Calculated properties

* CaH2Te2 [P-3m1]: DFT (LDA) (remark: doubtful: it includes the strain energy of another functional's geometry) energy of formation -0.49 eV per atom
* HfTaS2Te2 [P3m1, no. 156]: RPA@r²SCAN energy of formation -1.03 eV per atom
* ordered Mg0.5Cd0.5In2Se4 [R3m, no. 160]: DFT-PBEsol density 5.595 g/cm³, mean distance to the nearest neighbour 2.636 Å, lattice constant a 8.031 Å, lattice constant c 19.57 Å, mean distance from the Cd site to its 6 nearest neighbours 2.755 Å
* ordered InAl0.5Ga0.5Se3 [P1, no. 1], uniaxial ε_[001] = +2.25%, ε⊥ = 0: DFT-PBEsol calculated band gap 0.93 eV
* C10H10F4N2Zn [P2_1/c, no. 14]: CAM-B3LYP calculated smallest direct gap 6.679 eV
* Cs2KHS2O8 [C2/m, no. 12]: DFT-r2SCAN mean electron mass 0.49 electron masses
* cesium indium bismuth iodide Cs2InBiI6 [Fm-3m, no. 225]: DFT-HSE06 calculated band gap 0.69 eV
* barium palladium sulfide BaPd2S4 [P2_1/m, no. 11], +1.6% biaxial strain parallel to (001), zero out-of-plane strain: GW (G0W0@PBE) calculated smallest direct gap 1.772 eV
* intermetallic CoPtPd2 [Pmmm, no. 47]: EAM (force field) bulk modulus 245 GPa
* Ba2Pd2TeSeO12 [C2, no. 5]: MACE-MPA-0 (machine-learned potential) (remark: without LO-TO splitting) top optical phonon 617 cm⁻¹
* calcium vanadium iridium germanide CaVIrGe2 [I-4m2, no. 119]: DFT-r2SCAN (remark: doubtful) energy of formation -0.59 eV per atom
* ordered MgHf0.5Zr0.5N2 [P2/m, no. 10], under biaxial strain of +1% in the (001) plane: DFT-PBEsol hole mass (harmonic mean over directions) 0.469 m_e, energy relative to the unstrained cell 3.095 meV/atom, mean in-plane stress, positive in tension 4.345 GPa
* intermetallic SrYMg4Co2 [Amm2, no. 38], lattice parameters set to SrYMg4Pt2 values: DFT-PBEsol net moment 0.05 μB per atom
* Sr4N2FI [R-3m, no. 166]: DFT-PBEsol (remark: doubtful) hole mass (harmonic mean over directions) 3.597 m_e
* C8H5ClN4 [P-1, no. 2], under biaxial strain of -0.5% in the (001) plane: HSE06+D3(BJ) calculated smallest direct gap 3.952 eV
* MgO (magnesium monoxide): DFT-PBEsol Poisson's ratio (Hill average) 0.186, longitudinal speed of sound in a polycrystal 9.537 km/s, transverse speed of sound in a polycrystal 5.921 km/s, elastic Debye temperature 922.2 K [experiment: Poisson's ratio = 0.18 (295 K, Voigt-Reuss-Hill average of measured elastic constants), longitudinal speed of sound = 9.709 km/s (rock salt, 293 K, Hill average of single-crystal constants, resonance), transverse speed of sound = 6.05 km/s (rock salt, polycrystal), Debye temperature = 942 K (periclase, 298 K, from elastic constants, from room-temperature elastic data)]
* intermetallic Hf2V3Co [R-3m, no. 166], pressure: 15 GPa: DFT (LDA) density of states within about 0.2 eV of the Fermi level 0.852 states/eV per atom
* ordered NbWS3.5Se0.5 [P3m1, no. 156]: LDA (VWN) calculated band gap 0.00 eV
* AgAlGeO4 [I-4, no. 82], I-4-ordered, unlike-pair fraction 33%: DFT-PBEsol hole mass (harmonic mean over directions) 4.066 m_e, energy relative to the I-4 order with 100% unlike pairs 46.04 meV/atom
* intermetallic Mn4Co5 [I4/mmm, no. 139]: PBEsol+DMFT largest lasting moment of a d shell in the paramagnet 3.410 μB, largest instantaneous moment of a d shell 3.601 μB
* CoPd2 [Cmcm], spins parallel: DFT-PBEsol net moment 0.89 μB per atom
* BeO [P42/mnm], +0.5% biaxial strain in the (001) plane: Tersoff (force field) volume 8.0 Å³ per atom [experiment: unstrained BeO (P42/mnm): volume = 6.97 Å³/atom (diffraction)]
* RbPbIBr2 [Cmc21]: revTPSS mean electron mass 0.49 electron masses
* NbO-type molybdenum mononitride: DFT-r2SCAN density of states within about 0.2 eV of the Fermi level 0.361 states/eV per atom, shear modulus (Hill average) 204.9 GPa, Young's modulus (Hill average) 510.1 GPa, energy relative to the P63/mmc structure 51.53 meV/atom, Poisson's ratio (Hill average) 0.245, longitudinal speed of sound in a polycrystal 8.730 km/s [experiment: MoN (P63mc): shear modulus = 190 GPa (ultrasonic sound velocities)]